DFT results

| crystal | space group | system | theory | result | experimental value |
|---|---|---|---|---|---|
| rock-salt ZnS | Fm-3m | - | r2SCAN+D3(BJ) | E − EZB 294.0 meV atom⁻¹ | - |
| ordered Sn0.5Ge0.25Si0.25 | Pmm2 | - | revPBE+D3(BJ) | calculated VBM–CBM gap 0.00 eV | - |
| Li5PS4Cl2 | Amm2 | - | GW (G0W0 from PBE) | calculated smallest direct gap 4.752 eV | - |
| wurtzite CdS | P63mc | - | GGA-PBEsol | volume per atom 24.8 Å³ per atom | volume = 25.12 Å³/atom (diffraction) |
| Ag2ZnSnS4 | I-42m | - | HSE06@PBE | calculated smallest direct gap 1.214 eV | - |
| CaP6 | Pm-3m | - | r²SCAN | ρ_calc 1.933 g cm⁻³; average nearest-neighbour interatomic distance 2.315 angstrom; lattice parameter a 5.789 angstrom; mean distance between the phosphorus site and the 5 closest atoms 2.544 angstrom | - |
| Y3Pt2Ga9 | Immm | - | GGA-PBE | DOS near EF (about ±0.4 eV) 0.334 states/eV per atom | - |
| cubic Sr2MgWO6 | - | at p = 2 GPa | HSE06@PBE | calculated smallest direct gap 4.731 eV | Sr2MgWO6 (I4/m) at ambient pressure: optical gap = 3.6 eV (onset of absorption, approximate) |